DFT results

1. Cu (copper): PBEsol average volume per atom 11 Å^3/atom [experiment: volume = 11.60 Å³/atom (diffraction)]
2. CoPd3Cu2Sn6 (P-3m1), -1% uniaxial strain along [0001]: PBEsol average volume per atom 19 Å^3/atom
3. W6ZnSiSe6 (P-6, #174), +1.5% strain applied along the [0001] axis: PET-MAD-S 1.6 (machine-learned potential) average volume per atom 19 Å^3/atom
4. Ti10Ge5Si (Amm2, #38), under biaxial strain of +1% in the (100) plane: PET-OMAD-S (machine-learned potential) average volume per atom 16 Å^3/atom
5. WSi (Cmmm, #65): LAK average volume per atom 14 Å^3/atom
6. MgSiN2 (magnesium silicon nitride) (P3m1, #156), under biaxial strain of +1.5% in the (0001) plane: SevenNet-l3i5 (machine-learned potential) average volume per atom 11 Å^3/atom
7. NiAs2 (nickel diarsenide) (Fm-3m, #225): MACE-MPA-0 (machine-learned potential) average volume per atom 17 Å^3/atom [experiment: NiAs2 (Pnnm): volume = 16.29 Å³/atom (diffraction)]
8. hexagonal MnNiGe: RPBE average volume per atom 13 Å^3/atom
9. SiZr2TiO8 (P-4m2, #115): PBE average volume per atom 11 Å^3/atom
10. CuGaI4 (P2/m, #10): PET-OMat-S+D3(BJ) (machine-learned potential) average volume per atom 30 Å^3/atom [experiment: CuGaI4 (I-4): volume = 35.91 Å³/atom (diffraction)]
11. Si2GeSn (Cm, #8), under biaxial strain of -0.5% in the (001) plane: GFN1-xTB (tight binding) average volume per atom 24 Å^3/atom
12. Pt3PdGeSi3 (Pm, #6), +2% strain applied along the [010] axis: r²SCAN average volume per atom 15 Å^3/atom
13. L12 TaIr3: PBEsol average volume per atom 15 Å^3/atom [experiment: volume = 14.67 Å³/atom (diffraction)]
14. rhombohedral aluminium carbide (R-3m, #166), under biaxial strain of +1.5% in the (0001) plane: PET-MAD-S 1.6+D3(BJ) (machine-learned potential) average volume per atom 12 Å^3/atom [experiment: unstrained Al4C3 (R-3m): volume = 11.42 Å³/atom (diffraction)]
15. ferroelectric orthorhombic hafnium dioxide, under biaxial strain of -1.5% in the (001) plane: CHGNet 0.3.0 (machine-learned potential) average volume per atom 11 Å^3/atom [experiment: unstrained HfO2 (P21/c): volume = 11.53 Å³/atom (diffraction)]
16. VWN2 (Imm2, #44): PBEsol average volume per atom 9 Å^3/atom